First-principles data

Crystal & Space group & Method & Cell volume per atom [Å³/atom] & observed \\
\hline
platinum dibismuthide & P31m & DFT (PBE) & 27.2 & PtBi2 (Pa-3): volume 25.08 Å³/atom (diffraction) \\
NaYFe$_2$O$_6$ & P2$_1$/m & r²SCAN+U & 10.6 & - \\
PdGa$_2$S$_4$ & P4$_2$/mnm & r²SCAN+rVV10 & 21.5 & - \\
Ba$_2$(SeO$_3$)(SeO$_4$) & Pm & r²SCANh & 16.5 & - \\
hexagonal cesium magnesium trichloride & P6$_3$/mmc & DFT (PBE) & 30.2 & - \\
cobalt pyroborate & P$\bar{1}$ & r²SCAN+U+rVV10 & 9.6 & volume 9.73 Å³/atom (diffraction) \\
ReS2Br8 & No. 12 & r²SCAN+rVV10 & 29.6 & - \\
KZnP & P2$_1$3 & HSEsol & 23.5 & KZnP (P63/mmc): volume 24.48 Å³/atom (diffraction) \\